* La2NiTiO6 (#14): r2SCAN mean atomic volume 12.1 Å^3/atom
* In5PAsSb3 (Imm2): PBEsol mean atomic volume 31.3 Å^3/atom
* HfMoSi (P-62m): BEEF-vdW mean atomic volume 16.6 Å^3/atom
* Pt2AuZn6 (#12): PBEsol mean atomic volume 14.2 Å^3/atom
* Ni2GaS3 (#9): r2SCAN+rVV10 mean atomic volume 16.8 Å^3/atom
* NbMo2Ir (#40): r2SCAN mean atomic volume 15.9 Å^3/atom
* Fe4PtNi3 (#160): r2SCAN mean atomic volume 12.1 Å^3/atom
* Sc5Ru4Rh (#123): PET-MAD-S 1.6 (machine-learned potential) mean atomic volume 16.3 Å^3/atom
* Ag2Cu5 (#166): MACE-MPA-0 (machine-learned potential) mean atomic volume 14.0 Å^3/atom
* MgCdS2 (P-4m2): HSE06 mean atomic volume 24.1 Å^3/atom
* Ba3Mg3Au6Zn2Cd (#5): r2SCAN mean atomic volume 24.4 Å^3/atom
* LaY6LuSi8 (#8): PET-OMat-S (machine-learned potential) mean atomic volume 22.1 Å^3/atom
* Y4TaN5 (I4): PET-OMat-S (machine-learned potential) mean atomic volume 13.8 Å^3/atom
* Cs2CdNiF6 (#225): LDA+U (remark: not the ground state) mean atomic volume 14.9 Å^3/atom
* Na2Sb2Se3S (#6): HSE06 mean atomic volume 25.2 Å^3/atom
* Ag4CuIn (#38): PBEsol mean atomic volume 16.6 Å^3/atom
* RbK3Sn2I12 (#1): r2SCAN mean atomic volume 43.2 Å^3/atom
* MgTeO4 (#216): SevenNet-l3i5 (machine-learned potential) mean atomic volume 27.2 Å^3/atom
* InAlTe2S (#8): r2SCAN+D3(BJ) mean atomic volume 29.0 Å^3/atom
* Ni9Al2Si (#123): PET-OMat-S (machine-learned potential) mean atomic volume 11.0 Å^3/atom
* MgSc5Ir4 (#123): PBEsol mean atomic volume 17.9 Å^3/atom
* TaCuGe (#62): r2SCAN mean atomic volume 14.6 Å^3/atom
* FrSnTe3 (#2): HSE06 mean atomic volume 46.8 Å^3/atom
* Y2Cr2CoAl (C2/m): PBEsol mean atomic volume 16.4 Å^3/atom
* Zn3V2O8 (#166): PBEsol mean atomic volume 11.0 Å^3/atom
* Cu2CdGeSSe3 (#8): HSE06 mean atomic volume 22.5 Å^3/atom
* MgBe2Zn2S5 (#160): HSE06 mean atomic volume 18.2 Å^3/atom
* Hf3NiGe2 (#62): MACE-MPA-0 (machine-learned potential) mean atomic volume 17.7 Å^3/atom
* SrMg2I6 (#12): rev-vdW-DF2 mean atomic volume 38.1 Å^3/atom
* YbAsO4 (#141): MACE-MPA-0 (machine-learned potential) mean atomic volume 14.2 Å^3/atom [measured: volume = 12.64 Å³/atom (293 K, diffraction)]
* SrIn2N2 (#194): PBEsol mean atomic volume 17.2 Å^3/atom
* HgIn2PbI4 (#12): PET-OMat-S+D3(BJ) (machine-learned potential) mean atomic volume 37.6 Å^3/atom